DFT results

Al3Ni2IrY3 (space group P-62m)
functional: BLYP
density of states within about 0.2 eV of the Fermi level: 0.793 states/eV per atom

Mo3Nb(0001) slab (space group R-3m), 4.6 Å thin film
functional: r2SCAN meta-GGA
computed band gap: 0.0 eV

GaIrSc(001) slab (space group Pnma), 3.7 Å thin film
functional: r2SCAN meta-GGA
surface energy: 1.6 J/m2

ZnCo3(110) slab (space group P4/mmm), 5.3 Å thin film
functional: DFT (PBEsol)
density of states within about 0.2 eV of the Fermi level: 1.289 states/eV per atom
largest spin moment on one atom: 1.910 μB

Al2Te3 (aluminium telluride) (space group Cc), (010) slab, 12.7 Å thin film
functional: sX-LDA
computed smallest direct gap: 1.694 eV
observed: bulk Al2Te3 (hexagonal, P63mc): band gap = 2.3 eV

AuMoV2 (space group P4/nmm)
functional: DFT (PBEsol)
density of states within about 0.2 eV of the Fermi level: 0.765 states/eV per atom
shear modulus (Hill average): 70.58 GPa
Young's modulus (Hill average): 190.8 GPa
elastic constant C11: 338.2 GPa
elastic constant C12: 151.9 GPa
elastic constant C13: 164.9 GPa

GaCuOS(110) slab (space group P2_1/c), 8.9 Å thin film
functional: HSE06 hybrid DFT
computed band gap: 2.4 eV

AlBaBO3F2 (space group P6_3/m)
functional: DD-r2SCANH
computed widest gap near the Fermi level: 10.71 eV
computed gap between filled and empty levels: 10.71 eV
observed: AlBaBO3F2 (P-62c): optical gap = 7.52 eV (UV absorption edge)

PbZrO3 (PZO) (space group Imma), Au_Pb defect, sublattice concentration 1/8
functional: DFT (PBEsol)
computed widest gap near the Fermi level: 2.258 eV
computed gap between filled and empty levels: 0.000 eV

PtBaSi3(100) slab (space group I4mm), 11.0 Å thin film
functional: DFT-LDA
remark: doubtful: it includes the strain energy of another functional's geometry
surface energy: 1.1 J/m2

Al3GaIn3P7 (space group Cm), neutral v_P defect (site 7 of 7), simulation box of 42 atoms
functional: r2SCAN meta-GGA
remark: doubtful: the moment doesn't fit the electron count, so bands are partly filled on this k-mesh
net spin moment of the cell: 0.875 μB
largest spin moment on one atom: 0.068 μB

Co2CaSiGe (space group I4mm), neutral N_i defect, 25-site supercell, all Δμ = 0 relative to the elemental phases
functional: rev-vdW-DF2
remark: doubtful: it includes the strain energy of another functional's geometry
formation energy: -0.1 eV

ZnCoZr2 (space group P4/mmm), Mg_Zn defect, sublattice concentration 1/8
functional: r2SCAN meta-GGA
density of states within about 0.4 eV of the Fermi level: 0.638 states/eV per atom
net spin moment of the cell: 0.001 μB
largest spin moment on one atom: 1.592 μB

In2RuHf6 (space group P-62m), neutral Ru_Hf defect (13-fold site), simulation box of 27 atoms
functional: HISS
density of states within about 0.4 eV of the Fermi level: 0.592 states/eV per atom

GaIn4As2N3 (space group C2/m)
functional: DFT-LDA
remark: doubtful: it includes the strain energy of another functional's geometry
formation energy: 0.0 eV/atom

Co5Rh2Ru3 (space group P3m1), Au_Co defect (site 3 of 5), with 6.67% gold
functional: DFT (PBEsol)
density of states within about 0.4 eV of the Fermi level: 1.203 states/eV per atom
spin polarisation near the Fermi level: -4.12 %
net spin moment of the cell: 19.23 μB
largest spin moment on one atom: 1.748 μB

InLuBa2O5 (space group Cm)
functional: SevenNet-l3i5+D3(BJ) (machine-learned potential)
formation energy: -2.7 eV/atom

Mo2Ta8NbTi (space group P-1)
functional: OFR2
density of states within about 0.4 eV of the Fermi level: 1.116 states/eV per atom

MnV2GeN (space group I4/mcm)
functional: PBEsol+DMFT
largest lasting moment of a d shell in the paramagnet: 2.022 μB
largest instantaneous moment of a d shell: 2.699 μB

Mo2MgSi2(100) slab (space group P4/mbm), 9.9 Å thin film
functional: PET-OMAD-S (machine-learned potential)
surface energy: 2.5 J/m2

MnPbBr4 (space group P2/m)
functional: HSE06+D3
volume: 32 Å³/atom

NiSe2V2O10 (space group P-1), neutral Ni interstitial, 30-atom cell, from the pure elements
functional: HSE06 hybrid DFT
formation energy: -1.1 eV

AuLiH2(11-20) slab (space group R-3m), 7.8 Å thin film
functional: HSE06 hybrid DFT
electron affinity: 3.4 eV

NbTiSi4 (space group C2/m), neutral v_Ti defect, simulation box of 36 atoms
functional: BEEF-vdW
density of states within about 0.4 eV of the Fermi level: 0.335 states/eV per atom

Sc6SbAs3S2 (space group P-1)
functional: HSE06 hybrid DFT
density of states within about 0.4 eV of the Fermi level: 0.265 states/eV per atom

ordered Mg0.125Cd0.125Zn0.75O (space group Pm), N_O defect (site 5 of 8), sublattice concentration 1/16
functional: r2SCAN+D3(BJ)
computed widest gap near the Fermi level: 1.149 eV
computed gap between filled and empty levels: 0.000 eV

Si2CGe (space group Pmm2), neutral v_Ge defect (site 3 of 3), simulation box of 48 atoms
functional: HSE06 hybrid DFT
density of states within about 0.4 eV of the Fermi level: 0.087 states/eV per atom

Ni2FeMn3 (space group P4/mmm)
functional: DFT (PBEsol)
lowest optical phonon at the zone centre (negative if imaginary): 147.1 cm⁻¹

TaCoBaO5(010) slab (space group C2/c), 9.5 Å thin film
functional: r2SCAN meta-GGA
net magnetic moment: 0.5 μB/atom

PbCuAsO4(001) slab (space group P-1), 15.0 Å thin film
functional: HISS+SOC
computed band gap: 3.1 eV

BiAgAuSe3 (space group P2_1/m)
functional: HSE06 hybrid DFT
computed band gap: 0.0 eV

CaKClBr2(110) slab (space group Cmcm), 12.1 Å thin film
functional: DFT (PBEsol)
ionization energy: 6.5 eV